{"formula": "Ga2Al3N5", "sg": "Imm2", "case": "Sn substituting for Al (site 2 of 2), 1 in 15", "xc": "HSE06", "calculated widest gap near the Fermi level [eV]": 3.829, "calculated gap between filled and empty levels [eV]": 0.000, "measured": "Al0.6Ga0.4N (alloy, wurtzite, P63mc): band gap 4.72 eV (film, 295 K, optical transmission)"}
{"formula": "RbKLi2Se2", "sg": "No. 99", "case": "Bi_Se (site 2 of 2), 1 of 8 replaced", "xc": "PBEsol", "calculated widest gap near the Fermi level [eV]": 1.379, "calculated gap between filled and empty levels [eV]": 0.000}